[DFT-LDA] GaInSSe [#186], 2D sheet, 1 monolayer: formation enthalpy = -0.54 eV/atom
[GGA-PBEsol] WZrC2 [#187], (11-20) facet, 4.6 Å thick film: density of states N(E) averaged over approximately E_F ± 0.2 eV = 0.804 states/eV per atom
[PBE+D4] GaAlAsBi [#160], (11-20) facet, 6.3 Å thick film (remark: doubtful: it includes the strain energy of another functional's geometry): surface energy σ = 0.62 J m⁻²
[MACE-MPA-0 (machine-learned potential)] Cu3Ag2Se4 [#215], magnesium replacing silver (Mg_Ag) (site 1 of 2), 1 out of 8: substitution energy = -2.44 eV
[MACE-MPA-0 (machine-learned potential)] TlNi2Se2 [#139]: formation enthalpy = -0.27 eV/atom
[PBE+D3(BJ)] SnVSe4 [#10]: net magnetization = 0.14 Bohr magnetons per atom
[GGA-PBEsol] silicon [#63], neutral single vacancy (V_Si) (site 2 of 2), (11-20) biaxial strain ε = +1%, 32-atom cell, relative to the pure elements: E_form = 3.01 eV
[RPBE] C [Fd-3m]: V/N = 5.8 Å^3/atom [observed: volume = 5.67 Å³/atom (293 K, diffraction)]
[SCAN] δ-Ni2Al3, neutral nickel vacancy (V_Ni), supercell size: 30 atoms: density of states N(E) averaged over approximately E_F ± 0.4 eV = 0.307 states/eV per atom
[GGA-PBE] CuCo [#164]: lattice parameter a = 2.521 Å, unit-cell parameter c = 12.50 Å
[GGA-PBEsol] B20 rhodium silicide, neutral rhodium vacancy (V_Rh), supercell size: 32 atoms: computed energy of the lowest unoccupied state relative to the highest occupied state = 0.000 eV
[WC] Ta3Hf2C5 [#71], (010) facet, 9.0 Å thick film: vacuum work function = 3.43 eV
[AM05] Li3Ag [Fm-3m], (110) surface, 4.5 Å film (remark: doubtful): density of states N(E) averaged over approximately E_F ± 0.2 eV = 0.392 states/eV per atom
[DFT-LDA] silver sulphide [#63], (100) facet, 4.7 Å thick film (remark: doubtful: it includes the strain energy of another functional's geometry): surface energy σ = 0.49 J m⁻²
[DFT-LDA] Ni4GeSi3 [#146]: density of states N(E) averaged over approximately E_F ± 0.4 eV = 0.422 states/eV per atom
[PBE+D3(BJ)] LaCI [#12], 2D sheet, 1 monolayer: average nearest-neighbor distance = 2.360 Å, thickness excluding van der Waals radii = 7.368 Å, lattice parameter a = 4.128 Å, lattice constant b = 7.558 Å